Calculated properties

ZnNi4Zr (No. 216) | r2SCAN | a 6.711 Å | mass density 8.600 g cm⁻³ | average nearest-neighbor distance 2.497 Å; vs observed: a = 6.792 Å (powder, X-ray diffraction)
Tl3SbS3 (No. 8) | r2SCAN | volume per atom 33 A^3/atom
CoCaKH6 (No. 216) | PBEsol | volume per atom 11 A^3/atom
Y4AsBiSb2 (No. 65), (001)-plane biaxial strain: -1.2% | HSE06 | volume per atom 28 A^3/atom